Calculated properties

compound	space group	case	method	result	measured
tungsten pentafluoride	C2/c, No. 15	+2.4% (001) biaxial strain, out-of-plane dimension fixed	r2SCAN meta-GGA	electronic DOS in a window of about ±0.4 eV centered on the Fermi energy 0.543 states/eV per atom	-
GaV₅	P2/m, No. 10	-	HSE06 hybrid DFT	electronic DOS in a window of about ±0.4 eV centered on the Fermi energy 0.590 states/eV per atom	-
Ni2Ge	P63/mmc	-	DFT-LDA	electronic DOS in a window of about ±0.2 eV centered on the Fermi energy 0.578 states/eV per atom	-
HgAg₂Se₄	I4₁/a, No. 88	-	HSE06 hybrid DFT	lowest zone-center optical phonon frequency (negative if imaginary) 10.41 cm^-1	-
SnGe₃Pb₈	P3m1, No. 156	-	DFT-LDA	volume 35.3 Å³/atom	-
InTe	Fm-3m	+1.5% shear strain between [001] and [110]	SevenNet-l3i5 (machine-learned potential)	energy difference ΔE with respect to the unstrained lattice 0.268 meV per atom; shear stress τ 0.184 GPa	-
AlGaN₂	P4̄m2, No. 115	-0.8% biaxial strain parallel to (001)	HSE06 hybrid DFT	calculated smallest valence-to-conduction band gap at the same k-point 4.140 eV; energy difference ΔE with respect to the unstrained lattice 1.264 meV per atom; direction-averaged in-plane stress σip (positive for tension) -2.350 GPa	-
InGa₃NAs₃	Pmm2, No. 25	-	r2SCAN meta-GGA	lowest zone-center optical phonon frequency (negative if imaginary) 49.21 cm^-1	-
Ga₂In₂N₃As	Pmm2, No. 25	+3.6% (010) biaxial strain, out-of-plane dimension fixed	PET-OMAD-S (machine-learned potential)	energy difference ΔE with respect to the unstrained lattice 30.89 meV per atom; direction-averaged in-plane stress σip (positive for tension) 7.947 GPa	-
hafnium trisulfide	P2₁/m, No. 11	-	MS2	calculated smallest valence-to-conduction band gap at the same k-point 1.365 eV	HfS3 (monoclinic ZrSe3-type, P21/m): smallest direct gap = 2.3 eV (nanostructure, UV-vis-NIR absorption)
ZnPt₂Au	P4/mmm, No. 123	-	PET-OMat-S (machine-learned potential)	lowest zone-center optical phonon frequency (negative if imaginary) 81.91 cm^-1	-
BaGeTeO₆	P6̄c2, No. 188	-	r2SCAN meta-GGA	unit cell dimension a 5.109 Å; c 11.67 Å; calculated density 5.459 g/cm^3; average distance from each atom to its closest neighbor 1.998 Å	-